In the lab, CuFeO2 (delafossite, rhombohedral, R-3m) shows a saturation moment per atom of 1.25 μB (powder, in a saturating field, 8 K, pulsed-field magnetization). In the lab, CuFeO2 (R-3m) shows an ordered moment of 4.4 μB (for Fe, by neutron diffraction). When 2H-CuFeO2 (P63/mmc) is calculated with DFT (r2SCAN), the maximum on-site magnetic moment is 3.86 Bohr magnetons, the magnetization is 0.00 T and the magnetic energy difference ΔE = E_other − E_FM (lowest-energy other order) is -36 meV per magnetic atom.
When IK3MnO3 (P6_3/m) is calculated with r²SCAN+rVV10, the maximum on-site magnetic moment is 2.40 Bohr magnetons, the magnetization is 0.00 T and the magnetic energy difference ΔE = E_other − E_FM (lowest-energy other order) is -165 meV per magnetic atom.
When Cu2O5Y2 (Pnn2) is calculated with DFT (r2SCAN) (remark: the magnetic order is undecided), the maximum on-site magnetic moment is 0.64 Bohr magnetons, the magnetization is 0.00 T and the magnetic energy difference ΔE = E_other − E_FM (lowest-energy other order) is 0.0 meV per magnetic atom.
When ZrMn2FePt4 (I4/mmm) is calculated with DFT (r2SCAN), the maximum on-site magnetic moment is 4.06 Bohr magnetons and the modulus of the electron spin polarization P(E_F) is 29 %.
Experiment gives CoMnNiSn (F-43m) a saturation moment per atom of 1.2 μB (5 K, magnetisation isotherm to 50 kOe). When quaternary Heusler CoMnNiSn (F-43m) is calculated with DFT (r2SCAN), the maximum on-site magnetic moment is 3.79 Bohr magnetons, the magnetization is 1.26 T, the modulus of the electron spin polarization P(E_F) is 40 % and the magnetic energy difference ΔE = E_other − E_FM (lowest-energy other order) is 103 meV per magnetic atom.
We ran DFT (PBE) on Co2KS2 (I4/mmm) and found that its maximum on-site magnetic moment is 0.83 Bohr magnetons, its magnetization is 0.25 T, its modulus of the electron spin polarization P(E_F) is 49 % and its magnetic energy difference ΔE = E_other − E_FM (lowest-energy other order) is 7 meV per magnetic atom.
When AgCl6Fe (P-1) is calculated with r²SCAN+U+rVV10, the maximum on-site magnetic moment is 3.88 Bohr magnetons, the magnetization is 0.00 T and the magnetic energy difference ΔE = E_other − E_FM (lowest-energy other order) is -6 meV per magnetic atom.
When Be8Fe4Sc (I4/mmm) is calculated with DFT (r2SCAN), the maximum on-site magnetic moment is 1.98 Bohr magnetons, the magnetization is 0.00 T, the modulus of the electron spin polarization P(E_F) is 0.0 % and the magnetic energy difference ΔE = E_other − E_FM (lowest-energy other order) is -35 meV per magnetic atom.